{"formula": "zincblende MgTe", "xc": "r²SCAN", "directionally averaged lattice thermal conductivity κL at room temperature [W m⁻¹ K⁻¹]": 18.48, "average lattice thermal conductivity of the isotopically pure crystal at room temperature [W m⁻¹ K⁻¹]": 19.61}
{"formula": "Al3P2As", "sg": "Imm2", "case": "at 3 GPa", "xc": "PET-OMat-S (machine-learned potential)", "directionally averaged lattice thermal conductivity κL at room temperature [W m⁻¹ K⁻¹]": 43.34, "average lattice thermal conductivity of the isotopically pure crystal at room temperature [W m⁻¹ K⁻¹]": 43.34}
{"formula": "trigonal NbLiO3", "case": "-0.5% biaxial strain parallel to (0001)", "xc": "PET-OMat-S+D3(BJ) (machine-learned potential)", "directionally averaged lattice thermal conductivity κL at room temperature [W m⁻¹ K⁻¹]": 4.954, "lattice thermal conductivity perpendicular to the c axis at room temperature [W m⁻¹ K⁻¹]": 4.537, "κL along the c axis at room temperature [W m⁻¹ K⁻¹]": 5.787, "average lattice thermal conductivity of the isotopically pure crystal at room temperature [W m⁻¹ K⁻¹]": 4.965, "expt.": "unstrained NbLiO3 (R3c): thermal conductivity 0.042 W/(cm K), or 4.2 W/(m K) (300 K), thermal conductivity 4.5 W/(m K) (single crystal, in the basal plane, 300 K), thermal conductivity 4.4 W/(m K) (single crystal, along c, 300 K)"}
{"formula": "Al2InScN4", "sg": "R-3m", "case": "at 10 GPa", "xc": "r²SCAN", "remark": "doubtful: the k-mesh, or the interpolation on it, may be too coarse", "directionally averaged lattice thermal conductivity κL at room temperature [W m⁻¹ K⁻¹]": 18.39, "κL along the c axis at room temperature [W m⁻¹ K⁻¹]": 13.66, "average lattice thermal conductivity of the isotopically pure crystal at room temperature [W m⁻¹ K⁻¹]": 18.41}
{"formula": "zinc-blende CdS", "sg": "F-43m", "xc": "PET-OMat-S (machine-learned potential)", "directionally averaged lattice thermal conductivity κL at room temperature [W m⁻¹ K⁻¹]": 17.52, "average lattice thermal conductivity of the isotopically pure crystal at room temperature [W m⁻¹ K⁻¹]": 18.42, "expt.": "CdS (wurtzite, P63mc): thermal conductivity 0.16 W/(cm K) (298 K)"}
{"formula": "AlScN2", "sg": "P-4m2", "case": "at 2 GPa", "xc": "PET-MAD-S 1.6 (machine-learned potential)", "directionally averaged lattice thermal conductivity κL at room temperature [W m⁻¹ K⁻¹]": 92.51, "lattice thermal conductivity perpendicular to the c axis at room temperature [W m⁻¹ K⁻¹]": 104.5, "κL along the c axis at room temperature [W m⁻¹ K⁻¹]": 68.51, "average lattice thermal conductivity of the isotopically pure crystal at room temperature [W m⁻¹ K⁻¹]": 92.58}
{"formula": "SnSi2", "sg": "Imm2", "xc": "PET-MAD-S 1.6 (machine-learned potential)", "directionally averaged lattice thermal conductivity κL at room temperature [W m⁻¹ K⁻¹]": 45.00, "average lattice thermal conductivity of the isotopically pure crystal at room temperature [W m⁻¹ K⁻¹]": 51.49}
{"formula": "inverse spinel SnMg2O4", "sg": "Imma", "xc": "PET-OMat-S (machine-learned potential)", "directionally averaged lattice thermal conductivity κL at room temperature [W m⁻¹ K⁻¹]": 18.91, "average lattice thermal conductivity of the isotopically pure crystal at room temperature [W m⁻¹ K⁻¹]": 19.65}
{"formula": "CdO", "sg": "F-43m", "xc": "PET-OMat-S (machine-learned potential)", "directionally averaged lattice thermal conductivity κL at room temperature [W m⁻¹ K⁻¹]": 20.94, "average lattice thermal conductivity of the isotopically pure crystal at room temperature [W m⁻¹ K⁻¹]": 21.99}
{"formula": "HfSiO4", "sg": "P4/nbm", "xc": "PET-MAD-S 1.6+D3(BJ) (machine-learned potential)", "directionally averaged lattice thermal conductivity κL at room temperature [W m⁻¹ K⁻¹]": 15.97, "lattice thermal conductivity perpendicular to the c axis at room temperature [W m⁻¹ K⁻¹]": 13.98, "κL along the c axis at room temperature [W m⁻¹ K⁻¹]": 19.95, "average lattice thermal conductivity of the isotopically pure crystal at room temperature [W m⁻¹ K⁻¹]": 16.11, "expt.": "HfSiO4 (I41/amd): thermal conductivity 11 W/(m K) (polycrystal, 295 K), thermal conductivity 13.3 W/(m K) (polycrystal, 97.6% dense, 303 K, laser flash and hot disk)"}
{"formula": "MgAl2O4 spinel", "sg": "Fd-3m", "xc": "PET-OMAD-S (machine-learned potential)", "directionally averaged lattice thermal conductivity κL at room temperature [W m⁻¹ K⁻¹]": 30.74, "average lattice thermal conductivity of the isotopically pure crystal at room temperature [W m⁻¹ K⁻¹]": 31.14, "expt.": "thermal conductivity 15 W/(m K) (ceramic)"}
{"formula": "B3As2N", "sg": "Cmc21", "xc": "PET-OMAD-S (machine-learned potential)", "directionally averaged lattice thermal conductivity κL at room temperature [W m⁻¹ K⁻¹]": 118.4, "average lattice thermal conductivity of the isotopically pure crystal at room temperature [W m⁻¹ K⁻¹]": 120.0}
{"formula": "2H-WSe2", "sg": "P63/mmc", "xc": "PET-OMat-S+D3(BJ) (machine-learned potential)", "directionally averaged lattice thermal conductivity κL at room temperature [W m⁻¹ K⁻¹]": 34.49, "lattice thermal conductivity perpendicular to the c axis at room temperature [W m⁻¹ K⁻¹]": 50.42, "κL along the c axis at room temperature [W m⁻¹ K⁻¹]": 2.612, "average lattice thermal conductivity of the isotopically pure crystal at room temperature [W m⁻¹ K⁻¹]": 37.64, "expt.": "thermal conductivity 2.2 W/(m K) (along c, 295 K, time-domain thermoreflectance), thermal conductivity 40 W/(m K) (in the basal plane, 295 K, time-domain thermoreflectance), thermal conductivity 2.45 W/(m K) (along c, 295 K, time-domain thermoreflectance)"}
{"formula": "B3N2As", "sg": "I-4m2", "case": "at 2.5 GPa", "xc": "PET-OMat-S+D3(BJ) (machine-learned potential)", "directionally averaged lattice thermal conductivity κL at room temperature [W m⁻¹ K⁻¹]": 98.15, "lattice thermal conductivity perpendicular to the c axis at room temperature [W m⁻¹ K⁻¹]": 121.2, "average lattice thermal conductivity of the isotopically pure crystal at room temperature [W m⁻¹ K⁻¹]": 102.9}
{"formula": "LiAlSiO4", "sg": "I-4", "xc": "r²SCAN", "directionally averaged lattice thermal conductivity κL at room temperature [W m⁻¹ K⁻¹]": 14.10, "lattice thermal conductivity perpendicular to the c axis at room temperature [W m⁻¹ K⁻¹]": 13.14, "κL along the c axis at room temperature [W m⁻¹ K⁻¹]": 16.03, "average lattice thermal conductivity of the isotopically pure crystal at room temperature [W m⁻¹ K⁻¹]": 14.27}
{"formula": "ZnTe", "sg": "F-43m", "case": "at 4 GPa", "xc": "PBEsol", "remark": "doubtful", "directionally averaged lattice thermal conductivity κL at room temperature [W m⁻¹ K⁻¹]": 19.47, "average lattice thermal conductivity of the isotopically pure crystal at room temperature [W m⁻¹ K⁻¹]": 20.86, "expt.": "ZnTe (F-43m) at ambient pressure: thermal conductivity 0.18 W/(cm K), or 18 W/(m K) (300 K, lattice part)"}